| crystal | symmetry | observed | method | average volume per atom [Å³ per atom] |
|---|---|---|---|---|
| Ta$_{2}$O$_{5}$ (tantala) | #59 | Ta2O5 (Pmmm): volume 12.73 Å³/atom (diffraction) | r2SCAN meta-GGA | 14 |
| Y4ZnGa3 | Pmm2 | - | r2SCAN meta-GGA | 24 |